Simulation summary

* HfS4V (space group P-6m2), AFM, alternating (0001) planes: PBE+D3(BJ) magnetic moment per atom 0.00 Bohr magnetons per atom
* SeTe3VW (space group P3m1): r2SCAN+rVV10 magnetic moment per atom 0.16 Bohr magnetons per atom
* spinel CdCr2S4, using the MnCr2S4 cell parameters: HSEsol magnetic moment per atom 0.86 Bohr magnetons per atom [experimental value: unstrained CdCr2S4 (Fd-3m): saturation moment per atom = 0.8286 μB (single crystal, 4.5 K, SQUID magnetometry at 1 T)]
* CdF4Fe (space group P4/mmm): DFT-r2SCAN magnetic moment per atom 0.00 Bohr magnetons per atom
* Heusler AlCrFe2: DFT-PBEsol magnetic moment per atom 0.24 Bohr magnetons per atom [experimental value: saturation moment per atom = 0.3952 μB (2 K, SQUID)]
* S2Se2TaV, two-dimensional (2D) nanosheet: DFT-PBE magnetic moment per atom 0.23 Bohr magnetons per atom
* HfS6VZr (space group P3m1): DFT-PBEsol magnetic moment per atom 0.12 Bohr magnetons per atom
* GaLi2Mn3O6 (space group C2): PBE+U magnetic moment per atom 0.42 Bohr magnetons per atom
* L10 NiFe (space group P4/mmm), +1% biaxial strain in the (110) plane: DFT-PBEsol magnetic moment per atom 1.57 Bohr magnetons per atom [experimental value: unstrained NiFe (alloy, Fm-3m): saturation moment per atom = 1.64 μB (magnetic induction)]
* Li2Mn3O8Sn (space group Cc): DFT-r2SCAN magnetic moment per atom 0.00 Bohr magnetons per atom
* bcc Ni: revPBE magnetic moment per atom 0.58 Bohr magnetons per atom [experimental value: Ni (bcc, Im-3m): saturation moment per atom = 0.52 μB (film, grown on GaAs(100), thickness up to 3.5 nm)]
* AuMn2NiSb2 (space group R3m), under biaxial strain of +1% in the (0001) plane: DFT-PBE magnetic moment per atom 1.50 Bohr magnetons per atom
* cubic perovskite EuNbO3: DFT-PBEsol magnetic moment per atom 1.36 Bohr magnetons per atom
* Fe2In (space group Cmmm), using the Fe2Al cell parameters: DFT-PBE magnetic moment per atom 0.00 Bohr magnetons per atom
* LiCrTiO4 (space group Imma), +2.4% biaxial strain in the (010) plane: DFT-PBEsol magnetic moment per atom 0.00 Bohr magnetons per atom
* MnO4ZnZr (space group P4322): PBE+U magnetic moment per atom 0.00 Bohr magnetons per atom
* Fe4InNaO8 (space group F-43m): DFT-PBEsol (remark: not the ground state; doubtful) magnetic moment per atom 1.22 Bohr magnetons per atom
* RuCo5 (space group C2/m), -3% biaxial strain in the (100) plane: DFT-r2SCAN magnetic moment per atom 1.58 Bohr magnetons per atom
* Fe6Ga6Hf (space group Immm), (001)-plane biaxial strain: +3%, cell clamped out of plane: DFT (LDA) magnetic moment per atom 0.76 Bohr magnetons per atom
* B2MnNb2 (space group P4/mbm), FM ordering: DFT-PBE magnetic moment per atom 0.07 Bohr magnetons per atom
* CoMnNi6 (space group P4/mmm): DFT (LDA) magnetic moment per atom 1.04 Bohr magnetons per atom
* F7Mn6O5 (space group C2): PBE+U magnetic moment per atom 1.39 Bohr magnetons per atom
* CoNa2O4Sn (space group C2/m), (001)-plane biaxial strain: +2%, cell clamped out of plane: r2SCAN+rVV10 magnetic moment per atom 0.38 Bohr magnetons per atom
* MoNb3S8 (space group P-6m2): vdW-DF-cx magnetic moment per atom 0.00 Bohr magnetons per atom